DFT (PBEsol) predicts that hcp Cu (remark: without LO-TO splitting) has a maximum zone-center phonon frequency (no LO-TO splitting) of 264 cm^-1.

DFT (r2SCAN) gives a nanosheet of SnPtS₂Te₂ a computed minimum direct energy gap of 0.622 eV.

LAK gives CaZnO₂ (R3̄m) a formation enthalpy of -2.40 eV atom⁻¹.

PET-OMat-S (machine-learned potential) predicts that MnTe (R3̄m) has a maximum phonon frequency at Γ (simulation cell) of 184.6 cm^-1.

DFT (PBEsol) predicts that α-Bi2O3 (P21/c) (-1.5% biaxial strain in the (010) plane) has a volume of 16.0 Å3/atom. Measurements on unstrained Bi2O3 (P21/c) find a volume of 16.51 Å³/atom (diffraction).

DFT (PBE) predicts that Ga₂Al₂SiO₈ (C2/m) (biaxial ε_∥ = -0.8%, (001) plane) (remark: doubtful) has a hole effective mass m_h* harmonically averaged over directions of 3.760 m0.

TPSS predicts that HfTaSi₂ (R3̄m) has a near-Fermi-level density of states (DOS, window half-width ≈ 0.2 eV) of 0.534 states/eV per atom and an average Fermi velocity of 4.689 10⁵ m/s.

PET-OMat-S (machine-learned potential) predicts that MgCd₂S₂Se (P3m1) has a minimum optical phonon frequency ω_min at the Γ point (imaginary modes negative) of 39.02 cm^-1.

HSEsol gives Nd₂FeO₄ (I4/mmm) a magnetic moment per atom of 1.43 μB per atom.

LDA+SOC predicts that Sb (Pm3̄m) (at 1 GPa) has a volume of 27.9 Å3/atom. In experiments on Sb (Pm-3m) at ambient pressure, the volume is 31.55 Å³/atom (diffraction).

DFT (LDA) gives zinc blende SnS a volume of 32.5 Å3/atom. Measurements on SnS (Pnma) find a volume of 24.31 Å³/atom (diffraction).

PET-MAD-S 1.6 (machine-learned potential) gives ordered HgS₀.₂Te₀.₈ (I4/mmm) a Hill shear modulus of 18.53 GPa, a Young's modulus E in the Hill approximation of 49.47 GPa, a C11 of 77.74 GPa, a C12 of 37.12 GPa, a C13 of 37.78 GPa and a C33 of 69.85 GPa.